DFT-r2SCAN gives monoclinic Ba2SnPbO6 (C2/m) (-2% [100] uniaxial strain) a volume per atom of 14.8 Å3/atom. PET-MAD-S 1.6 (machine-learned potential) gives tetragonal CdAs2 (I4122) (-3% isotropic strain within the (001) plane) a volume per atom of 24.6 Å3/atom. PET-OMAD-S (machine-learned potential) predicts that La2Zr2O7 (C2/m) has a volume per atom of 18.4 Å3/atom. In experiments on La2Zr2O7 (Fd-3m), the volume is 14.35 Å³/atom (diffraction). DFT-r2SCAN gives tetragonal Sr2FeO2F2 (I4/mmm) a volume per atom of 14.7 Å3/atom. DFT-PBEsol gives tetragonal Hf3PtCu2 (P4/mmm) a volume per atom of 16.8 Å3/atom. DFT (LDA) gives orthorhombic TaMoCN (Pmm2) a volume per atom of 10.2 Å3/atom. DFT-PBEsol gives delafossite AgInO2 (R-3m) a volume per atom of 14.6 Å3/atom. In the lab, it shows a volume of 14.63 Å³/atom (diffraction). DFT-r2SCAN gives tetragonal LaRhGe (P4/nmm) a volume per atom of 22.1 Å3/atom. DFT-PBEsol predicts that monoclinic LaAuSO2 (P21) has a volume per atom of 19.9 Å3/atom. DFT-PBEsol predicts that V4SnO2Se (P-6m2) has a volume per atom of 12.7 Å3/atom. DFT-PBEsol gives rhombohedral InAlPAs (R3m) (-1% isotropic strain within the (0001) plane) a volume per atom of 23.8 Å3/atom. PET-OMat-S (machine-learned potential) gives tetragonal WCo3Al2 (P4/mmm) a volume per atom of 12.1 Å3/atom.